Computed values

According to DFT-r2SCAN, tetragonal K3Zn2HF6 (space group I4/mmm) has a calculated bandgap energy of 3.8 eV. According to DFT-r2SCAN, monoclinic La2Mn2Si2N (space group C2/m) has a cell volume per atom of 19 Å3/atom. At the DFT-HSE06 level, monoclinic silver titanate (Ag2TiO3) (space group C2/m) shows a calculated bandgap energy of 2.4 eV. According to r²SCAN+U, a neutral O vacancy in FeAlTiO5 (space group C2/m) (O-rich) has a formation energy of 3.8 eV. At the DFT-r2SCAN level, the (10-1) surface of Nd2MgTiO6 (space group P21/c) shows a surface energy σ of 1.5 J m⁻². According to DFT-r2SCAN, triclinic Ca7Ir16VO48 (space group P1) has a shear modulus μ of 46 GPa and a Young's modulus of 122 GPa. According to optB88-vdW, α-germanium monosulfide has a cell volume per atom of 22 Å3/atom. When GeS (Pnma) is measured, the volume is 20.48 Å³/atom (diffraction). At the r²SCAN+rVV10 level, a (11-1)-oriented surface of triclinic RuIn3Al8Sb12 (space group P1) shows a surface energy σ of 0.7 J m⁻². At the r²SCAN+rVV10 level, a (103)-oriented surface of tetragonal Li2AgSn2 (space group I41/amd) shows a work function φ of 3.8 eV. According to r²SCAN+rVV10, a (130)-oriented surface of orthorhombic Y4TeS2 (space group Cmcm) has a surface energy σ of 0.9 J m⁻². At the r²SCAN+rVV10 level, PbGeTeO6 (space group P312) shows a formation enthalpy of -1.5 eV atom⁻¹. At the DFT-r2SCAN level, a (10-11)-oriented surface of hexagonal Zr3Ti2Ge3 (space group P63/mcm) shows a surface energy σ of 2.1 J m⁻².